Computed values

We ran HSE06 on HgKCl3 (space group Pnma) and found that its calculated least direct gap is 4.10 eV. We ran HSE06 on Ca2BN2F (space group Pnma) and found that its calculated least direct gap is 4.13 eV. When ScBi2Se4Cl (space group C2/m) is calculated with HSE06, the calculated least direct gap is 2.37 eV. We ran HSE06 on epsilon-Bi2O3 and found that its calculated least direct gap is 3.27 eV. Experimentally, Bi2O3 (β, tetragonal, P-421c) has a band gap of 2.58 eV. When Mn2HgCuO6 (space group C2/m) is calculated with r2SCANh, the calculated least direct gap is 2.64 eV, the calculated band gap with spin-orbit coupling is 2.52 eV, the density is 6.10 g/cm³ and the energy above competing phases is 10 meV/atom. When Cu2CeTl2Se4 (space group C2/m) is calculated with HSE06, the calculated least direct gap is 1.55 eV, the density is 7.16 g/cm³ and the energy above competing phases is 48 meV/atom. When NaCl-type GaN is calculated with HSE06, the calculated least direct gap is 4.22 eV, the calculated band gap with spin-orbit coupling is 1.94 eV, the density is 7.46 g/cm³ and the energy above competing phases is 476 meV/atom. Experiment gives GaN (P63mc) a band gap of 3.4 eV (bulk) and a band gap of 3.39 eV (300 K). Experiment gives GaN (hexagonal, P63mc) a density of 6.1 g/cm³ (293 K). We ran HSE06 on Hg4MgSe5 (space group I-4) and found that its calculated least direct gap is 0.58 eV. We ran HSE06 on CuK2Br3 (space group Pnma) and found that its calculated least direct gap is 3.55 eV, its density is 3.39 g/cm³ and its energy above competing phases is -2 meV/atom. We ran HSE06 on NiZnF6 (space group R-3) and found that its calculated least direct gap is 3.70 eV. When CdGa4Sb4Se (space group R3m) is calculated with r2SCAN, the calculated least direct gap is 0.39 eV. We ran HSE06 on CdBi4Se7 (space group C2/m) and found that its calculated least direct gap is 1.27 eV. We ran HSE06 on V4SrO10 (space group P-1) and found that its calculated least direct gap is 2.08 eV. We ran HSE06 on La2SiO5 (space group P21/c) and found that its calculated least direct gap is 6.30 eV and its calculated band gap with spin-orbit coupling is 6.22 eV. When it is measured, the optical gap is 4.94 eV (undoped, indirect Tauc plot, diffuse reflectance). We ran HSE06 on CuBiTe2 (space group P3m1) and found that its calculated least direct gap is 1.06 eV. We ran r2SCAN+U on Mo3GdBaKO12 (space group C2) and found that its calculated least direct gap is 4.08 eV and its calculated band gap with spin-orbit coupling is 4.05 eV. When scheelite WSrO4 is calculated with HSE06, the calculated least direct gap is 6.07 eV and the calculated band gap with spin-orbit coupling is 6.03 eV. When BeYKF6 (space group P2_1/m) is calculated with r2SCAN, the calculated least direct gap is 8.53 eV. When chalcopyrite AgAlS2 (space group I-42d) is calculated with r2SCANh, the calculated least direct gap is 3.20 eV, the calculated band gap with spin-orbit coupling is 3.17 eV, the density is 3.89 g/cm³ and the energy above competing phases is -87 meV/atom. When AgAlS2 (I-42d) is measured, the band gap is 3.19 eV (the energy of the direct band-edge exciton, at 300 K, by thermoreflectance spectroscopy, on a single crystal), the band gap is 3.19 eV (single crystal, 300 K, thermoreflectance) and the density is 3.94 g/cm³ (chalcopyrite). When Cu2B2Se3S (space group C2) is calculated with r2SCANh, the calculated least direct gap is 2.27 eV, the calculated band gap with spin-orbit coupling is 2.26 eV, the density is 5.38 g/cm³ and the energy above competing phases is 8 meV/atom. We ran r2SCAN+U on NiMgO2 (space group P4/mmm) and found that its calculated least direct gap is 3.95 eV. We ran HSE06 on HgMg2Te3 (space group Cc) and found that its calculated least direct gap is 2.02 eV, its density is 5.10 g/cm³ and its energy above competing phases is 9 meV/atom. We ran HSE06 on AgGa3As2Se2 (space group C2) and found that its calculated least direct gap is 0.80 eV. We ran HSE06 on Cd2MgO3 (space group Cmc2_1) and found that its calculated least direct gap is 2.28 eV and its calculated band gap with spin-orbit coupling is 2.27 eV.